{"compound": "MgHg3SSe2Te", "space_group": "Cm", "system": "+2.4% biaxial strain in the (100) plane, other dimensions held", "method": "PBEsol0", "calculated band gap Eg [eV]": 1.11}
{"compound": "ZrTiTe4", "space_group": "P2/m", "system": "+1.8% shear strain between [010] and [100]", "method": "HSEsol", "calculated band gap Eg [eV]": 0.00}
{"compound": "NiInGe", "space_group": "F-43m", "method": "HISS", "calculated band gap Eg [eV]": 0.00}
{"compound": "Hg1 S6 Se1 Zn6", "space_group": "R3m, No. 160", "method": "DD-r2SCANH+SOC", "calculated band gap Eg [eV]": 2.27}
{"compound": "SnB2O3Br2", "space_group": "P31m", "method": "RS-DDH+SOC", "calculated band gap Eg [eV]": 1.35}
{"compound": "Al1 As1", "space_group": "P4_2/mnm, No. 136", "system": "uniaxial [110] strain of -2.4%", "method": "HSE06 hybrid DFT", "calculated band gap Eg [eV]": 1.93, "measured": "unstrained Al1 As1 (F-43m): band gap = 2.15 eV (300 K)"}
{"compound": "Ca1 Cd2 Te5 Zn2", "space_group": "Imm2, No. 44", "method": "HSE06 hybrid DFT", "calculated band gap Eg [eV]": 1.91}
{"compound": "Ta2Ti2GeSi", "space_group": "P4mm", "system": "+0.75% shear strain between [110] and [001]", "method": "HSE06 hybrid DFT", "calculated band gap Eg [eV]": 0.00}
{"compound": "Ba4 Br1 Cl3 Se2", "space_group": "Cm, No. 8", "system": "same cell size and shape as Sr4Se2BrCl3", "method": "r2SCAN meta-GGA", "calculated band gap Eg [eV]": 3.31}
{"compound": "Be2 P2 Sr1", "space_group": "P-3m1, No. 164", "method": "TPSS", "calculated band gap Eg [eV]": 0.70}
{"compound": "MgPt6Al", "space_group": "P4/mmm", "method": "DFT (PBEsol)", "calculated band gap Eg [eV]": 0.00}
{"compound": "α-HgS", "method": "HSE06 hybrid DFT", "calculated band gap Eg [eV]": 1.95, "measured": "band gap = 2.0 eV"}